Compound  Symmetry  Case  measured  Functional  Volume [Å³/atom]
monoclinic stannous chloride  C2/m  +1.2% (100) biaxial strain  unstrained SnCl2 (Pnma): volume = 26.49 Å³/atom (diffraction)  DFT-LDA  25.0